First-principles data

KClO4 in P41212 was studied in r²SCAN, where its electronic contribution to the dielectric constant from r2SCAN equals 2.23.
Ba2PbHfO6 in Fm-3m was studied in r²SCAN, where its electronic contribution to the dielectric constant from r2SCAN equals 4.64.
Within r²SCAN, BaPbHgF₆ in Imm2 is found to have an electronic contribution to the dielectric constant from r2SCAN of 2.93.
Within r²SCAN, KSi in I-43m is found to have an electronic contribution to the dielectric constant from r2SCAN of 3.49.
Li₂LuScO₄ in P2/c was studied in r²SCAN, where its electronic contribution to the dielectric constant from r2SCAN equals 3.77.
Within r²SCAN, orthorhombic strontium metaplumbate is found to have an electronic contribution to the dielectric constant from r2SCAN of 5.72.
W₃O₄Cl₈ in P1 was studied in r²SCAN, where its electronic contribution to the dielectric constant from r2SCAN equals 4.80.
Within r²SCAN, SrCa2F6 in Immm is found to have an electronic contribution to the dielectric constant from r2SCAN of 2.19.
Within r²SCAN, Ge2SeS in R3m is found to have an electronic contribution to the dielectric constant from r2SCAN of 14.17.
magnesium aluminium oxide spinel in Fd3̄m was studied in r²SCAN, where its electronic contribution to the dielectric constant from r2SCAN equals 2.90. When it is measured, the electronic permittivity is 2.77 (300 K, infrared reflectance).
Within r²SCAN, Sr2As2O2Se3 in C2 is found to have an electronic contribution to the dielectric constant from r2SCAN of 7.00.